When monoclinic Ba2N2(CN2) [P2/c] is calculated with r2SCANh, the volume per atom is 19 Å^3/atom.

When KLa(O2)2 [I-42d] is calculated with r²SCAN, the volume per atom is 17 Å^3/atom.

We ran r²SCAN on tetragonal CdInAlTe4 [I-4] and found that its volume per atom is 34 Å^3/atom.

We ran r2SCAN+rVV10 on rhombohedral NiUF6 [R-3] and found that its volume per atom is 14 Å^3/atom.

When orthorhombic Tl3CrO4 [Fmm2] is calculated with r2SCAN+U, the volume per atom is 19 Å^3/atom.

When tetragonal RbCrF4 [P4/mbm] is calculated with r2SCAN+U+rVV10, the volume per atom is 15 Å^3/atom.

We ran GGA-PBE on orthorhombic Hf3Ni2Si3 [Cmcm] and found that its volume per atom is 15 Å^3/atom. When it is measured, the volume is 15.35 Å³/atom (diffraction).

We ran r²SCAN on cubic Eu3Ir4Ge4 [I-43m] and found that its volume per atom is 20 Å^3/atom.

We ran r²SCAN on hexagonal RbAg4As2 [P6_3/mmc] and found that its volume per atom is 23 Å^3/atom.

When rhombohedral ZnHfO3 [R3c] is calculated with HSE, the volume per atom is 12 Å^3/atom.

When tetragonal PbTaO4 [I-42d] is calculated with r2SCAN+rVV10, the volume per atom is 14 Å^3/atom.

We ran PBE0 on monoclinic HBO2 [Cc] and found that its volume per atom is 7 Å^3/atom. Experiment gives HBO2 (P21/c) a volume of 8.88 Å³/atom (diffraction).

We ran r2SCAN+U on tetragonal MnCrSbO6 [P-42_1m] and found that its volume per atom is 10 Å^3/atom.

When trigonal Li9Ta3N8 [P-3m1] is calculated with r²SCAN, the volume per atom is 9 Å^3/atom.

When rhombohedral Li5ZnSnSb [R3m] is calculated with r2SCAN+rVV10, the volume per atom is 17 Å^3/atom.

We ran r2SCAN+rVV10 on monoclinic VOF2 [Cc] and found that its volume per atom is 12 Å^3/atom.